Computed values

With r²SCAN, we obtain for Ti6Ge5 (Ibam) a D_calc of 6.19 g/cm3, a formation energy with respect to competing phases of 15 meV/atom, a cohesive energy Ec of 5.03 eV per atom and a density of states at the Fermi energy of 0.85 per eV per atom.
Calculations on HfV2O6 (C2/m) with DFT (HSE06) yield a HSE06 starting-point band gap for G0W0 of 2.96 eV.
With r²SCAN, we obtain for monoclinic AuBaO2 (#12) an incompressibility of 82 GPa.
With r²SCAN, we obtain for tetragonal FeGeRh2 (#139) a modulus of rigidity (G) of 82 GPa and an E of 218 GPa.
With r²SCAN, we obtain for orthorhombic CuPtY (#63) an incompressibility of 122 GPa.
Calculations on the (100) cubic Mg6O8Si surface (#225) with r²SCAN yield a surface energy σ of 1.04 J/m².
Calculations on orthorhombic BaH4Mg (#63) with HSE06 yield a calculated minimum direct band gap of 3.60 eV.
Calculations on cubic O7Pt2Sc2 (#227) with r²SCAN yield a net spin moment of 0.00 μB/atom.
With r²SCAN, we obtain for triclinic Al11NO15 (#1) a modulus of rigidity (G) of 128 GPa and an E of 322 GPa.
With r²SCAN, we obtain for orthorhombic Co2InPr (#51) (remark: 4f moments left out; the magnetic order is undecided) a maximum atomic magnetic moment μ_max of 2.03 μB, a saturation magnetic polarisation Js of 0.55 T, a magnitude of the spin polarisation of the Fermi-level density of states of 5 % and an energetic preference for ferromagnetism over the lowest-lying alternative ordering of 2 meV per magnetic atom.
With HSE06, we obtain for Li4Fe3GaO8 (R-3m) a calculated electronic band gap of 2.77 eV.
With OFR2, we obtain for Heusler AlFe2Mn (#225) a ΔHf of -0.19 eV per atom.
With r2SCAN+rVV10, we obtain for the (001) triclinic H10N4NiO8S2 surface (#2) a surface energy σ of 0.37 J/m².
With r²SCAN, we obtain for hexagonal La5Sb3 (#193) a modulus of rigidity (G) of 30 GPa and an E of 76 GPa.
With r2SCAN+rVV10, we obtain for tetragonal S2Si a volume per atom of 21.7 Å^3/atom. Experiment gives it a volume of 21.34 Å³/atom (diffraction).
With r²SCAN, we obtain for rhombohedral B6Ba7HfO18 (#148) a modulus of rigidity (G) of 31 GPa and an E of 78 GPa.
Calculations on Fe4GaAl3 (Pmmm) with r²SCAN yield a D_calc of 6.08 g/cm3, a formation energy with respect to competing phases of -4 meV/atom, a cohesive energy Ec of 4.26 eV per atom and a density of states at the Fermi energy of 0.22 per eV per atom.
With r²SCAN, we obtain for rhombohedral O6RuY3 (#148) a ΔHf of -3.14 eV per atom.
Calculations on trigonal CuS4Ta2 (#156) with r2SCAN+rVV10 yield a net spin moment of 0.00 μB/atom.
Calculations on monoclinic FeGe2NdO7 (#14) with r2SCAN+U (remark: 4f moments left out) yield a net spin moment of 0.00 μB/atom.
With r²SCAN, we obtain for the (110) surface of FeZn (P4/mmm) a surface energy σ of 1.84 J/m².
With r2SCAN+U, we obtain for tetragonal Ni4O12P3 (#122) (remark: the magnetic order is undecided) a net spin moment of 0.37 μB/atom.
Calculations on hexagonal Mn3SiW2 (#194) with r²SCAN yield a volume per atom of 12.7 Å^3/atom.
Calculations on monoclinic Be2MgSe3 (#9) with r2SCAN+rVV10 yield an incompressibility of 69 GPa.
Calculations on orthorhombic Cu2GeS2Te (#44) with r²SCAN yield a D_calc of 5.19 g/cm3, a formation energy with respect to competing phases of 25 meV/atom and a cohesive energy Ec of 3.61 eV per atom.
With r²SCAN, we obtain for the (310) tetragonal O4RuTa surface (#109) a surface energy σ of 1.56 J/m².
With r²SCAN, we obtain for the (210) surface of LiCaP (Pnma) a surface energy σ of 0.85 J/m².
Calculations on tetragonal GeLi2PbS4 (#121) with AFQMC on cohesion (against r2SCAN) yield a cohesive energy correction ΔE_coh from AFQMC of 0.15 eV per atom.
With r²SCAN, we obtain for the (001) tetragonal NTiV surface (#129) a surface energy σ of 1.84 J/m².
With r²SCAN, we obtain for orthorhombic LaPt2Si (#63) a net spin moment of 0.00 μB/atom.
Calculations on La2NiGa (Amm2) (no spin) with r²SCAN yield a ΔHf of -0.44 eV per atom.
Calculations on hexagonal CoGaHf (#189) with r²SCAN yield a volume per atom of 15.1 Å^3/atom.